Relaxed structures from a DFT study of interstitial Al in HfO2 (Pca21)

They can include metastable forms and reference structures, such as a clean host or a free molecule. Learned potentials proposed many of the starting structures, and made any amorphous part.

A periodic cell (AlHf32O64, charge -3), relaxed in HSE06 with forces of up to 0.26 eV/Å left:
97
Lattice="10.4923 0 0 5.2462 -10.0601 0 5.2462 0 -10.1175" pbc="T T T"
Hf 10.571 -3.811 -10.104
Hf 15.916 -3.8 -10.073
Hf 7.955 -1.108 -10.092
Hf 10.786 -8.912 -10.04
Hf 16.435 -8.598 -9.803
Hf 18.386 -6.442 -9.839
O 14.603 -9.838 -8.977
O 19.784 -9.898 -8.875
O 14.503 -4.854 -8.878
O 11.897 -5.2 -8.827
O 17.205 -5.084 -8.793
O 9.303 -4.819 -8.797
O 11.93 -0.313 -8.813
O 6.488 -0.474 -8.743
O 13.839 -7.338 -8.602
O 11.145 -7.915 -8.25
O 11.179 -2.886 -8.259
O 13.82 -2.213 -8.328
O 8.58 -2.132 -8.294
O 5.917 -2.936 -8.191
O 8.548 -7.058 -7.953
Hf 12.86 -9.007 -7.675
Hf 15.712 -6.286 -7.696
Hf 18.243 -8.897 -7.567
O 16.27 -8.26 -7.637
Hf 5.015 -1.236 -7.554
Hf 10.371 -1.136 -7.63
Hf 10.345 -6.16 -7.532
Hf 7.75 -3.825 -7.545
Hf 12.954 -3.85 -7.548
O 14.342 -9.907 -6.417
O 14.364 -4.84 -6.351
O 9.153 -9.918 -6.319
O 6.522 -5.298 -6.31
O 11.74 -5.215 -6.288
O 9.143 -4.796 -6.273
O 11.795 -0.309 -6.311
O 6.495 -0.244 -6.314
O 12.435 -7.889 -5.864
O 15.021 -7.145 -5.78
O 9.806 -2.175 -5.772
O 9.854 -7.164 -5.724
O 7.178 -2.9 -5.713
O 12.445 -2.902 -5.736
O 4.535 -2.224 -5.72
O 7.294 -7.998 -5.536
Hf 15.916 -8.859 -5.235
Hf 10.69 -8.897 -5.119
Hf 13.315 -6.215 -5.071
Hf 5.425 -3.929 -5.055
Hf 8.063 -1.172 -5.097
Hf 8.098 -6.197 -5.035
Hf 10.678 -3.849 -5.005
Hf 13.303 -1.203 -5.035
O 14.529 -9.857 -3.902
O 9.271 -9.865 -3.824
O 6.687 -5.196 -3.773
O 11.942 -5.223 -3.75
O 9.329 -4.861 -3.761
O 14.542 -4.852 -3.781
O 6.637 -0.215 -3.818
O 11.85 -0.221 -3.847
O 11.194 -7.894 -3.409
O 5.88 -7.878 -3.302
O 13.84 -7.211 -3.306
O 8.566 -2.146 -3.265
O 8.617 -7.17 -3.249
O 5.917 -2.822 -3.22
O 11.191 -2.835 -3.237
O 3.311 -2.15 -3.188
Hf 7.62 -8.844 -2.762
Hf 12.932 -8.9 -2.609
Hf 10.31 -1.125 -2.565
Hf 10.409 -6.285 -2.48
Hf 12.94 -3.869 -2.453
Hf 7.668 -3.799 -2.546
Hf 5.063 -1.118 -2.474
Hf 5.002 -6.243 -2.436
O 8.887 -9.796 -1.353
O 14.305 -9.86 -1.343
O 6.411 -5.13 -1.253
O 9.069 -4.771 -1.291
O 1.166 -0.142 -1.316
O 6.498 -0.11 -1.252
O 12.281 -7.624 -1.169
O 11.604 -5.114 -1.233
O 3.837 -4.8 -1.247
O 7.178 -7.671 -0.94
O 9.665 -7.308 -0.747
O 1.885 -2.808 -0.7
O 7.141 -2.829 -0.711
O 4.52 -2.087 -0.691
O 9.784 -2.142 -0.731
O 4.529 -7.242 -0.643
Hf 7.994 -5.931 -0.053
Al 8.508 -8.549 -0.031
Hf 8.051 -1.118 -0.038

A periodic cell (AlHf32O64, charge -3, net moment 2 μB), relaxed in HSE06 with forces of up to 0.32 eV/Å left:
97
Lattice="10.4923 0 0 5.2462 -10.0601 0 5.2462 0 -10.1175" pbc="T T T"
Al 13.83 -8.533 -10.112
Hf 10.583 -3.795 -10.108
Hf 15.893 -3.792 -10.09
Hf 7.969 -1.106 -10.092
Hf 10.811 -8.923 -10.035
Hf 16.563 -8.676 -9.855
Hf 18.482 -6.435 -9.894
O 14.624 -9.847 -8.955
O 19.816 -9.904 -8.856
O 14.482 -4.841 -8.875
O 11.883 -5.204 -8.827
O 17.155 -5.2 -8.811
O 9.282 -4.836 -8.819
O 11.917 -0.348 -8.76
O 6.502 -0.49 -8.745
O 13.81 -7.316 -8.571
O 11.163 -2.905 -8.257
O 8.576 -2.161 -8.291
O 13.819 -2.21 -8.316
O 11.147 -7.925 -8.24
O 5.912 -2.974 -8.201
O 8.56 -7.059 -7.975
Hf 12.862 -9.017 -7.672
O 16.319 -8.14 -7.704
Hf 18.24 -8.879 -7.57
Hf 15.604 -6.258 -7.627
Hf 7.721 -3.872 -7.574
Hf 12.939 -3.838 -7.558
Hf 5.019 -1.25 -7.558
Hf 10.352 -1.153 -7.608
Hf 10.349 -6.166 -7.53
O 14.344 -9.899 -6.407
O 14.347 -4.866 -6.357
O 9.14 -9.926 -6.322
O 6.498 -5.292 -6.304
O 11.727 -5.212 -6.281
O 9.128 -4.799 -6.283
O 11.766 -0.269 -6.297
O 6.489 -0.247 -6.322
O 12.427 -7.89 -5.863
O 15.014 -7.152 -5.764
O 9.807 -2.171 -5.758
O 9.844 -7.164 -5.726
O 7.178 -2.905 -5.737
O 12.432 -2.892 -5.747
O 4.526 -2.228 -5.72
O 7.285 -7.985 -5.53
Hf 15.915 -8.864 -5.192
Hf 10.686 -8.9 -5.127
Hf 13.29 -6.221 -5.056
Hf 8.056 -1.177 -5.102
Hf 8.094 -6.193 -5.024
Hf 5.428 -3.918 -5.05
Hf 10.667 -3.853 -5.001
Hf 13.286 -1.195 -5.042
O 14.523 -9.864 -3.899
O 9.262 -9.863 -3.827
O 6.677 -5.201 -3.76
O 9.326 -4.861 -3.758
O 14.536 -4.844 -3.785
O 6.633 -0.211 -3.842
O 11.849 -0.215 -3.836
O 11.94 -5.222 -3.749
O 11.196 -7.897 -3.419
O 5.889 -7.885 -3.276
O 13.858 -7.219 -3.317
O 8.56 -2.142 -3.27
O 8.622 -7.172 -3.237
O 5.914 -2.826 -3.24
O 11.186 -2.839 -3.235
O 3.29 -2.147 -3.199
Hf 7.637 -8.85 -2.737
Hf 12.939 -8.907 -2.613
Hf 10.306 -1.122 -2.553
Hf 10.417 -6.29 -2.47
Hf 5.017 -6.226 -2.459
Hf 12.929 -3.862 -2.452
Hf 7.666 -3.783 -2.523
Hf 5.055 -1.122 -2.506
O 14.351 -9.824 -1.36
O 8.921 -9.778 -1.335
O 6.405 -5.128 -1.253
O 9.065 -4.771 -1.288
O 1.2 -0.152 -1.311
O 6.467 -0.155 -1.316
O 12.304 -7.564 -1.219
O 11.594 -5.085 -1.246
O 3.819 -4.834 -1.248
O 7.217 -7.684 -0.917
O 9.711 -7.276 -0.714
O 1.885 -2.814 -0.683
O 7.125 -2.818 -0.711
O 4.504 -2.1 -0.715
O 9.779 -2.126 -0.739
O 4.57 -7.224 -0.625
Hf 7.984 -5.934 -0.051
Hf 8.04 -1.037 -0.022

A periodic cell (AlHf32O64, charge -2, net moment 1 μB), relaxed in DD-RSH-CAM with forces of up to 0.22 eV/Å left:
97
Lattice="10.4923 0 0 5.2462 -10.0601 0 5.2462 0 -10.1175" pbc="T T T"
Al 13.789 -8.541 -10.095
Hf 10.572 -3.799 -10.092
Hf 15.907 -3.816 -10.079
Hf 7.964 -1.11 -10.074
Hf 10.803 -8.929 -10.022
Hf 16.5 -8.639 -9.931
Hf 18.494 -6.433 -9.929
O 19.81 -9.927 -8.859
O 14.611 -9.824 -8.949
O 14.482 -4.847 -8.854
O 11.875 -5.182 -8.814
O 17.144 -5.218 -8.806
O 9.28 -4.827 -8.809
O 11.925 -0.292 -8.801
O 6.501 -0.486 -8.728
O 13.796 -7.316 -8.567
O 11.177 -2.87 -8.279
O 8.579 -2.159 -8.298
O 13.826 -2.218 -8.325
O 11.144 -7.918 -8.247
O 5.918 -2.972 -8.213
O 8.578 -7.079 -8.034
O 16.353 -8.036 -7.882
Hf 12.853 -9.002 -7.647
Hf 18.247 -8.882 -7.596
Hf 15.583 -6.203 -7.588
Hf 7.715 -3.872 -7.568
Hf 10.349 -1.135 -7.618
Hf 10.333 -6.172 -7.519
Hf 12.922 -3.828 -7.538
Hf 5.027 -1.252 -7.545
O 14.337 -9.9 -6.396
O 9.119 -9.932 -6.322
O 6.466 -5.259 -6.292
O 11.707 -5.192 -6.271
O 14.325 -4.871 -6.339
O 9.099 -4.822 -6.272
O 6.477 -0.234 -6.304
O 11.739 -0.225 -6.318
O 12.408 -7.876 -5.864
O 15.002 -7.181 -5.811
O 12.415 -2.867 -5.757
O 9.799 -2.18 -5.779
O 9.818 -7.185 -5.742
O 7.168 -2.89 -5.746
O 4.514 -2.234 -5.726
O 7.244 -7.953 -5.598
Hf 15.912 -8.864 -5.158
Hf 10.674 -8.901 -5.115
Hf 8.06 -1.187 -5.096
Hf 8.088 -6.208 -5.009
Hf 13.284 -6.228 -5.047
Hf 5.428 -3.894 -5.019
Hf 10.654 -3.848 -4.993
Hf 13.286 -1.191 -5.038
O 14.537 -9.883 -3.879
O 9.271 -9.875 -3.815
O 6.697 -5.189 -3.752
O 14.549 -4.859 -3.778
O 6.646 -0.214 -3.816
O 11.864 -0.206 -3.838
O 11.951 -5.225 -3.738
O 9.345 -4.88 -3.747
O 11.214 -7.896 -3.434
O 5.921 -7.873 -3.291
O 13.889 -7.242 -3.344
O 8.583 -2.17 -3.28
O 8.645 -7.2 -3.236
O 5.936 -2.819 -3.225
O 11.209 -2.832 -3.247
O 3.324 -2.15 -3.204
Hf 7.646 -8.862 -2.717
Hf 12.96 -8.912 -2.626
Hf 10.445 -6.305 -2.464
Hf 5.031 -6.227 -2.458
Hf 7.689 -3.803 -2.517
Hf 5.064 -1.129 -2.484
Hf 10.316 -1.141 -2.546
Hf 12.939 -3.859 -2.448
O 14.318 -9.88 -1.341
O 8.923 -9.774 -1.316
O 12.279 -7.551 -1.268
O 9.056 -4.806 -1.268
O 1.188 -0.145 -1.31
O 6.523 -0.102 -1.26
O 6.4 -5.121 -1.238
O 11.598 -5.085 -1.249
O 3.818 -4.847 -1.247
O 7.232 -7.679 -0.913
O 4.569 -7.255 -0.671
O 1.882 -2.809 -0.692
O 7.139 -2.819 -0.709
O 9.777 -2.161 -0.742
O 4.512 -2.099 -0.714
O 9.726 -7.293 -0.639
Hf 7.964 -5.938 -0.023
Hf 8.068 -1.117 -0.014

A periodic cell (AlHf32O64, charge -3), relaxed in DD-RSH-CAM:
97
Lattice="10.4923 0 0 5.2462 -10.0601 0 5.2462 0 -10.1175" pbc="T T T"
Hf 10.571 -3.812 -10.098
Hf 15.915 -3.8 -10.07
Hf 7.95 -1.11 -10.085
Hf 10.785 -8.914 -10.031
Hf 16.435 -8.599 -9.796
Hf 18.385 -6.445 -9.836
O 14.604 -9.84 -8.979
O 19.788 -9.912 -8.873
O 14.512 -4.866 -8.876
O 11.906 -5.19 -8.824
O 17.214 -5.077 -8.797
O 9.313 -4.828 -8.795
O 11.933 -0.31 -8.807
O 6.492 -0.47 -8.731
O 13.844 -7.349 -8.619
O 11.149 -7.908 -8.256
O 11.186 -2.878 -8.27
O 13.83 -2.223 -8.336
O 8.589 -2.14 -8.304
O 5.924 -2.93 -8.203
O 8.553 -7.061 -7.957
Hf 12.861 -9.002 -7.672
Hf 15.718 -6.286 -7.69
Hf 18.242 -8.895 -7.561
O 16.271 -8.262 -7.634
Hf 10.372 -1.136 -7.626
Hf 10.346 -6.163 -7.524
Hf 7.753 -3.825 -7.543
Hf 12.956 -3.847 -7.541
Hf 5.02 -1.237 -7.55
O 14.336 -9.917 -6.418
O 9.145 -9.926 -6.316
O 6.517 -5.287 -6.311
O 11.733 -5.204 -6.287
O 9.137 -4.804 -6.271
O 14.354 -4.839 -6.341
O 11.787 -0.299 -6.305
O 6.488 -0.231 -6.308
O 12.427 -7.879 -5.873
O 15.013 -7.149 -5.786
O 9.797 -2.182 -5.783
O 9.847 -7.169 -5.73
O 7.169 -2.889 -5.728
O 12.435 -2.89 -5.746
O 4.527 -2.229 -5.727
O 7.287 -7.987 -5.547
Hf 15.915 -8.853 -5.231
Hf 10.687 -8.894 -5.111
Hf 13.313 -6.214 -5.066
Hf 5.424 -3.924 -5.051
Hf 8.062 -1.171 -5.092
Hf 8.098 -6.196 -5.03
Hf 10.676 -3.846 -5.001
Hf 13.299 -1.203 -5.03
O 14.536 -9.868 -3.902
O 9.276 -9.872 -3.818
O 6.697 -5.18 -3.775
O 11.95 -5.211 -3.752
O 9.34 -4.87 -3.759
O 14.553 -4.863 -3.78
O 6.645 -0.201 -3.814
O 11.859 -0.208 -3.843
O 11.205 -7.884 -3.418
O 5.891 -7.868 -3.306
O 8.624 -7.177 -3.257
O 13.846 -7.217 -3.31
O 8.574 -2.156 -3.276
O 5.925 -2.813 -3.227
O 11.2 -2.824 -3.249
O 3.318 -2.156 -3.195
Hf 7.623 -8.84 -2.755
Hf 12.932 -8.895 -2.598
Hf 10.31 -1.125 -2.561
Hf 10.414 -6.289 -2.473
Hf 7.672 -3.799 -2.54
Hf 5.064 -1.123 -2.471
Hf 5.002 -6.244 -2.43
Hf 12.94 -3.866 -2.448
O 14.293 -9.878 -1.344
O 8.876 -9.801 -1.346
O 9.061 -4.788 -1.289
O 1.156 -0.137 -1.312
O 12.267 -7.614 -1.173
O 6.409 -5.128 -1.25
O 11.595 -5.099 -1.24
O 3.834 -4.806 -1.248
O 6.492 -0.101 -1.248
O 7.182 -7.678 -0.933
O 9.657 -7.324 -0.754
O 4.522 -7.254 -0.651
O 1.877 -2.801 -0.706
O 7.132 -2.823 -0.72
O 9.774 -2.154 -0.741
O 4.512 -2.095 -0.7
Al 8.51 -8.552 -0.035
Hf 7.994 -5.938 -0.046
Hf 8.047 -1.123 -0.03

A periodic cell (AlHf32O64, charge -3, net moment 2 μB), relaxed in DD-RSH-CAM with forces of up to 0.19 eV/Å left:
97
Lattice="10.4923 0 0 5.2462 -10.0601 0 5.2462 0 -10.1175" pbc="T T T"
Al 13.835 -8.539 -10.11
Hf 10.583 -3.792 -10.101
Hf 15.894 -3.796 -10.088
Hf 7.964 -1.106 -10.083
Hf 10.808 -8.926 -10.026
Hf 16.554 -8.684 -9.867
Hf 18.497 -6.427 -9.898
O 14.614 -9.851 -8.951
O 19.824 -9.917 -8.85
O 14.488 -4.85 -8.876
O 11.891 -5.193 -8.822
O 17.166 -5.196 -8.811
O 9.295 -4.838 -8.815
O 11.922 -0.338 -8.75
O 6.505 -0.486 -8.731
O 13.816 -7.325 -8.584
O 11.171 -2.892 -8.269
O 8.582 -2.171 -8.303
O 13.828 -2.217 -8.32
O 11.154 -7.917 -8.247
O 5.919 -2.967 -8.217
O 8.576 -7.063 -7.992
Hf 12.861 -9.009 -7.664
O 16.332 -8.124 -7.723
Hf 18.244 -8.872 -7.56
Hf 15.606 -6.256 -7.623
Hf 7.72 -3.87 -7.572
Hf 12.939 -3.832 -7.551
Hf 5.023 -1.251 -7.551
Hf 10.351 -1.148 -7.606
Hf 10.35 -6.167 -7.522
O 14.339 -9.903 -6.402
O 14.337 -4.876 -6.357
O 9.135 -9.934 -6.314
O 6.487 -5.278 -6.302
O 11.72 -5.199 -6.277
O 9.117 -4.81 -6.281
O 11.753 -0.254 -6.29
O 6.483 -0.232 -6.314
O 12.416 -7.877 -5.868
O 15.003 -7.164 -5.779
O 7.167 -2.892 -5.752
O 12.421 -2.878 -5.759
O 9.796 -2.179 -5.771
O 9.833 -7.173 -5.734
O 4.514 -2.24 -5.729
O 7.272 -7.97 -5.54
Hf 15.914 -8.861 -5.178
Hf 10.684 -8.897 -5.114
Hf 13.289 -6.223 -5.051
Hf 8.054 -1.176 -5.097
Hf 8.093 -6.194 -5.017
Hf 5.428 -3.911 -5.041
Hf 10.664 -3.85 -4.998
Hf 13.283 -1.194 -5.038
O 14.529 -9.874 -3.893
O 9.266 -9.87 -3.82
O 6.691 -5.184 -3.759
O 9.338 -4.874 -3.758
O 14.547 -4.857 -3.787
O 6.643 -0.198 -3.837
O 11.859 -0.204 -3.829
O 11.949 -5.212 -3.749
O 11.208 -7.884 -3.422
O 5.899 -7.876 -3.277
O 13.868 -7.227 -3.322
O 8.569 -2.156 -3.283
O 8.627 -7.184 -3.248
O 5.923 -2.817 -3.247
O 11.194 -2.831 -3.249
O 3.298 -2.157 -3.213
Hf 7.638 -8.85 -2.723
Hf 12.941 -8.903 -2.598
Hf 10.413 -6.293 -2.465
Hf 5.02 -6.226 -2.456
Hf 7.667 -3.779 -2.513
Hf 5.053 -1.124 -2.497
Hf 10.307 -1.129 -2.547
Hf 12.929 -3.858 -2.449
O 14.343 -9.845 -1.362
O 8.906 -9.787 -1.328
O 11.583 -5.079 -1.254
O 3.818 -4.838 -1.254
O 9.05 -4.786 -1.284
O 6.463 -0.158 -1.319
O 1.186 -0.148 -1.306
O 12.307 -7.56 -1.213
O 6.402 -5.125 -1.246
O 7.226 -7.691 -0.909
O 9.698 -7.289 -0.726
O 1.874 -2.805 -0.697
O 7.118 -2.811 -0.719
O 4.494 -2.111 -0.725
O 9.77 -2.14 -0.748
O 4.578 -7.231 -0.641
Hf 7.979 -5.944 -0.043
Hf 8.04 -1.04 -0.013
